TaCo₂Al₅ (I4/mmm)
functional: r2SCAN meta-GGA
net magnetic moment μ: 0.00 μ_B/atom

Sr₂Ta₂O₇ (Cmcm)
functional: r2SCAN meta-GGA
net magnetic moment μ: 0.00 μ_B/atom

LaRh₃B₂ (P6/mmm), compare: mixture
functional: DFT (PBEsol)
V_PBEsol: 13.34 A^3/atom
formation energy calculated with the PBEsol functional: -0.699 eV/atom
measured: volume = 13.63 Å³/atom (diffraction)

V25O32 (C2)
functional: r2SCAN meta-GGA
maximum magnetic moment on an individual atom: 1.91 Bohr magnetons
magnetisation μ_0M: 0.00 T
min(E_non-FM) − E_FM: -169 meV per magnetic atom

NaMg₄As₃ (P4/mmm)
functional: r2SCAN meta-GGA
net magnetic moment μ: 0.00 μ_B/atom

sphalerite-type CdSe
functional: derived from the RPA on formation and cohesion (on r2SCAN's orbitals)
heat released on formation per unit weight in the random phase approximation: 0.732 kJ/g

SiPN3 (Pmn21), (110) surface
functional: r2SCAN meta-GGA
surface energy per unit area: 1.32 J/m^2

LiFe₆Ge₆ (0001) (P6/mmm)
functional: r2SCAN meta-GGA
surface energy per unit area: 1.28 J/m^2

Ag₂FeSnSe₄ (Pmn2₁)
functional: r2SCAN+rVV10
density ρ: 5.66 g/cm^3
energy above the lowest-energy combination of other phases: 45 meV/atom
cohesive energy E_c: 3.46 eV/atom

Si₂N₃H (110) (Cmc2₁)
functional: r2SCAN meta-GGA
surface energy per unit area: 1.82 J/m^2

ordered Hg₀.₂Cd₀.₈S (R3m)
functional: r2SCAN+rVV10
atomic volume: 25.1 A^3/atom

RbIn4 (I4/mmm), (103) surface
functional: r2SCAN meta-GGA
surface energy per unit area: 0.51 J/m^2

Cr₃Al (R3̄m)
functional: r2SCAN meta-GGA
calculated E_g: 0.63 eV

CuBe₂GaTe₄ (I4̄2m)
functional: HSE06+D3
K_HSE06: 64 GPa
shear modulus (HSE06): 36 GPa
HSE06 Young's modulus: 90 GPa
mean sound velocity v_m: 2.757 km s⁻¹
minimum shear modulus: 24.2 GPa

YPO4·2H2O (C2/c)
functional: DD-r2SCANH with spin-orbit coupling
bandgap difference (lowest direct − fundamental, DD-r2SCANH): 0.05 eV

NbV2C (Cmcm)
functional: the RPA on formation and cohesion (on r2SCAN's orbitals)
formation energy from exact exchange plus RPA correlation (EXX+RPA): -0.40 eV/atom